Simulation summary

HSEsol gives Be₃P₂ (space group I4₁/acd) a theoretical band-gap energy of 1.4 eV.

r2SCANh gives ordered MgSe₀.₂S₀.₈ (space group I4/m) a theoretical band-gap energy of 3.8 eV.

HSE06 gives MgZrN₂ (space group Fd3̄m) a theoretical band-gap energy of 1.7 eV.

HSE06 gives CsTaCl₆ (space group F4̄3m) a theoretical band-gap energy of 4.0 eV.

r2SCAN+U gives B₂O₃-II a theoretical band-gap energy of 9.4 eV. In the lab, B2O3 (phase not stated) shows a band gap of 9.0 eV.

HSE06 predicts that K₃SbTe₄ (space group I4̄3m) has a theoretical band-gap energy of 1.1 eV.

r2SCAN+rVV10 gives CaMgFe4P4 (space group P4/mmm) a theoretical band-gap energy of 0.0 eV.

HSE06 predicts that CsCl-type CsBr (space group Pm-3m) has a theoretical band-gap energy of 5.8 eV. In the lab, it shows a band gap of 7.3 eV.

HSEsol predicts that Y4Si2BrCl3 (space group P3m1) has a theoretical band-gap energy of 0.2 eV.

HSE06 gives CsIO₄ (space group P4/nbm) a theoretical band-gap energy of 4.4 eV.

HSE06 predicts that CsTlF₃ (space group R3̄) has a theoretical band-gap energy of 3.5 eV.

HSE06 predicts that HgInAlTe₄ (space group I4̄) has a theoretical band-gap energy of 1.8 eV.

r2SCAN+U gives CaCoF4 (space group P2/c) a theoretical band-gap energy of 4.4 eV.

r2SCAN gives Ho3NiGe2 (space group Pnma) (remark: 4f levels left out) a theoretical band-gap energy of 0.0 eV.

r2SCAN predicts that BaCdPb (space group P6̄m2) has a theoretical band-gap energy of 0.0 eV.

HSE06 gives K2CuAuCl6 (space group P21) a theoretical band-gap energy of 1.5 eV.

HSE06 gives KLiSe (space group Pnma) a theoretical band-gap energy of 3.4 eV.

HSE06 gives Rb₂SbF₅ (space group I4mm) a theoretical band-gap energy of 6.2 eV.

PBE predicts that Na3VS4 (space group P-421c) has a theoretical band-gap energy of 1.1 eV.

r2SCAN gives Ir₂Cu₃Au₃Be₄ (space group P4/mmm) a theoretical band-gap energy of 0.0 eV.

DD-r2SCANH predicts that ScHS (space group P6₃/mmc) has a theoretical band-gap energy of 1.8 eV.

PBE gives Sc₃Sb (space group Pm3̄m) a theoretical band-gap energy of 0.0 eV.

HSE06 gives PtSeS (space group P3m1) a theoretical band-gap energy of 1.2 eV.

r2SCANh predicts that orthorhombic LaScO₃ (space group Pnma) has a theoretical band-gap energy of 5.5 eV. As measured, it has a band gap of 6.0 eV (onset of optical conductivity).